| Formula | Symmetry | Case | Method | Remark | Cell volume per atom [Å^3/atom] | measured |
|---|---|---|---|---|---|---|
| PbSe2 | I4/mcm | - | DFT (LDA) | - | 25.9 | - |
| RbNaLi2Te2 | P4mm | - | DFT (r2SCAN) | - | 30.5 | - |
| GaYZn | P6_3mc | pressure: 4 GPa | DFT (LDA) | - | 18.0 | - |
| AlN | P42/mnm | -3% uniaxial strain along [110] | DFT (PBEsol) | - | 10.7 | unstrained AlN (P63mc): volume = 10.43 Å³/atom (diffraction) |
| BaMnGa2Ge | P4/mmm | +1.2% biaxial strain in the (100) plane | N12 | - | 20.5 | - |
| MnRu | R-3m | - | hybrid DFT (HSE06) | not the ground state; doubtful | 12.0 | - |
| CuRhScZr | F-43m | - | hybrid DFT (HSE06) | - | 17.3 | - |
| Pd5Ta | Cmmm | (010) plane strained biaxially by +2.4% | GAM | - | 16.2 | - |
| CdN2Sn | I-42d | - | vdW-DF-cx | - | 15.7 | - |
| karrooite (MgO5Ti2) | Cmcm | - | SevenNet-0+D3(BJ) (machine-learned potential) | - | 11.5 | volume = 11.37 Å³/atom (diffraction) |
| InAl2Ga2As5 | Imm2 | - | r2SCAN+SOC | - | 23.8 | - |
| Al6As3NP2 | P3m1 | - | GFN1-xTB (tight binding) | - | 20.0 | - |
| corundum-type O3Ti2 | - | - | DFT (r2SCAN) | - | 10.3 | volume = 10.53 Å³/atom (diffraction) |
| Ga5InSe3Te3 | Cm | uniaxial [010] strain of -2% | rVV10 | - | 29.1 | - |
| cubic GeTe | Fm-3m | - | DFT (PBEsol) | - | 25.6 | volume = 27.16 Å³/atom (diffraction) |
| A15 CoV3 | - | - | WC | - | 12.1 | - |
| C2HfMo3N2 | P3m1 | - | MACE-MPA-0 (machine-learned potential) | - | 10.8 | - |
| MoPt | P2_1/m | - | DFT (PBEsol) | - | 15.1 | - |
| Be3SeTe4Zn2 | R3m | - | DFT (PBEsol) | - | 23.2 | - |
| full-Heusler AlFe2Ta | - | (110) plane strained biaxially by +2.4% | EAM (force field) | - | 13.9 | - |
| In | I4/mmm | - | CHGNet 0.3.0 (machine-learned potential) | - | 27.8 | volume = 25.49 Å³/atom (diffraction) |
| Cu2Te3Zr | C2/m | pressure: 2 GPa | DFT (r2SCAN) | - | 24.4 | - |
| AuI4Rb5 | I4/mmm | (001) plane strained biaxially by +1% | DFT (r2SCAN) | - | 50.1 | - |
| KRb2Ag3Sb2 | R-3m | - | DFT (PBEsol) | - | 31.9 | - |